Computed values

Task: estimate the r²SCAN result for the magnesium mercury zinc sulfide Mg2HgZn2S5 (space group No. 160) (remark: without LO-TO splitting).
Answer: ω_max(Γ) 395 cm^-1

Task: estimate the LDA result for intermetallic TaIrGa5 (space group No. 123).
Answer: average volume per atom 15.9 Å^3/atom

Q: What does r²SCAN give for TaIr2B4 (space group Immm)?
A: The mass density is 14.88 g/cm3, the mean distance to the closest neighbouring atom is 2.026 angstrom, the lattice parameter a is 3.213 angstrom, the lattice parameter b is 3.298 angstrom, the unit-cell edge length c is 12.82 angstrom and the mean bond length between the Ir site and its 7 nearest neighbours is 2.282 angstrom.

Task: estimate the HSE06 result for the indium gallium phosphide InGa3P4 (space group No. 6) (under an applied pressure of 6 GPa) (remark: without LO-TO splitting).
Answer: ω_max(Γ) 419 cm^-1

Q: What does HSE06 give for the nickel aluminum silicide Ni5Al4Si (space group No. 123)?
A: The calculated bandgap energy is 0.00 eV.

Task: estimate the r²SCAN result for GaAl3P3As (space group No. 6) (remark: without LO-TO splitting).
Answer: ω_max(Γ) 436 cm^-1

Task: estimate the RS-DDH result for KSeO2Cl (space group No. 11).
Answer: calculated Eg^dir 3.513 eV

Q: What does r²SCAN give for TaNbCN (space group No. 164) (same cell size and shape as TaMoCN)?
A: The basal-plane resistivity due to electron-phonon scattering at 300 K is 36.48 micro-ohm cm, the c-axis electron-phonon resistivity at 300 K is 104.9 micro-ohm cm, the total EPC strength λ is 0.819 and the conduction-electron mean free path at 300 K is 2.699 nm.

Q: What does MS-PBEl give for the titanium gallium carbide Ti3GaC (space group No. 63) (remark: doubtful: it includes the strain energy of another functional's geometry)?
A: The ΔEf is -0.72 eV per atom.

Task: estimate the LDA result for Rb2TlI3 (space group Immm).
Answer: calculated Eg^dir 3.104 eV

Task: estimate the SevenNet-0 (machine-learned potential) result for Sc3Se2S (space group No. 71) (ε_[001] = +2%, uniaxial).
Answer: energy relative to the unstrained structure 1.427 meV atom⁻¹ and longitudinal stress in uniaxial tension (+) or compression (−) 1.157 GPa

Task: estimate the HSE03 result for CuBS2 (space group I-42d) (+3% biaxial strain in the (110) plane, other dimensions held).
Answer: calculated Eg^dir 2.740 eV
Experiment gives CuBS2 (I-42d) an optical gap of 3.61 eV (at an unstated temperature, by diffuse reflectance, on a powder).

Task: estimate the PBEsol result for 2H-BaNiO3 (space group P63/mmc) (-3% uniaxial strain along [0001], other dimensions held).
Answer: minimum optical phonon frequency ω_min at the Γ point (imaginary modes negative) 49.57 cm^-1

Task: estimate the HSE06 result for Na2Li4PSb (space group No. 25).
Answer: ΔEf -0.61 eV per atom

Task: estimate the evGW0@r2SCAN result for double perovskite barium indium tantalate.
Answer: calculated Eg^dir 6.339 eV

Q: What does PBEsol+U give for NaCuHgSnSe4 (space group No. 82) (biaxially strained by +1.2% in the (110) plane) (remark: doubtful: the gap is so narrow that the bands may be crossed or inverted)?
A: The calculated Eg^dir is 0.019 eV.

Task: estimate the r2SCAN+D3(BJ) result for Lu3BiO4Br4 (space group I4mm).
Answer: mass density 7.786 g/cm3, mean distance to the closest neighbouring atom 2.507 angstrom, lattice parameter a 5.360 angstrom, unit-cell edge length c 16.59 angstrom, mean interatomic distance between lutetium and its 4 nearest neighbouring atoms 2.192 angstrom and mean interatomic distance between bismuth and its 4 nearest neighbouring atoms 2.275 angstrom

Q: What does r²SCAN give for RbIO3 (space group R3m) (on the lattice of KIO3)?
A: The mean distance to the closest neighbouring atom is 2.064 angstrom and the mean bond length between the Rb site and its 6 nearest neighbours is 3.110 angstrom.

Q: What does PBEsol give for SrAgLaIn (space group P4mm)?
A: The B0 is 41 GPa.

Task: estimate the PBEsol result for RbLi2BiBr3Cl3 (space group No. 1) (+1% (100) biaxial strain, out-of-plane dimension fixed).
Answer: energy relative to the unstrained structure 0.578 meV atom⁻¹ and average in-plane stress (tensile positive) 0.288 GPa

Q: What does PBEsol give for the rhodium aluminum fluoride RhAlF6 (space group No. 148)?
A: The B0 is 49 GPa.

Q: What does DD-RSH-CAM give for the barium copper hafnium sulfide BaCu2HfS4 (space group No. 23) (ε_[100] = +2.4%, uniaxial)?
A: The calculated bandgap energy is 2.97 eV.

Q: What does r²SCAN give for the tantalum vanadium germanide TaVGe (space group No. 69)?
A: The electrical resistivity at 300 K is 89.4 micro-ohm cm.

Q: What does HSE06 give for Cu2ZnI2Cl2 (space group No. 35)?
A: The calculated bandgap energy is 3.01 eV.

Task: estimate the HSE06 result for beta-molybdenum disilicide (space group No. 180).
Answer: calculated Eg^dir 1.119 eV

Task: estimate the HSE06 result for aluminum niobate (space group No. 65).
Answer: calculated bandgap energy 3.05 eV

Task: estimate the HSE06 result for Rh4Bi4Se3S (space group No. 146).
Answer: maximum zone-centre vibrational frequency of the computational cell 302.9 cm^-1 and ΔH_mix relative to RhBiSe (P213) and RhBiS (P213) 6.610 meV atom⁻¹

Q: What does rVV10 give for KSnFI2 (space group P21/m) (+1.5% biaxial strain in the (001) plane)?
A: The energy relative to the unstrained structure is 1.033 meV atom⁻¹ and the average in-plane stress (tensile positive) is 0.326 GPa.

Q: What does PET-MAD-S 1.6 (machine-learned potential) give for intermetallic SrSn2Bi (space group No. 123)?
A: The average volume per atom is 29.8 Å^3/atom.

Q: What does AM05 give for Nb4WC2N3 (space group No. 187)?
A: The density of states N(E) averaged over approximately EF ± 0.2 eV is 0.344 states/eV per atom.

Task: estimate the HSE06 result for the vanadium tantalum nitride V3TaN (space group No. 221) (remark: without LO-TO splitting).
Answer: ω_max(Γ) 646 cm^-1

Q: What does r²SCAN give for intermetallic HfIr2Cu (space group No. 139)?
A: The average volume per atom is 15.1 Å^3/atom.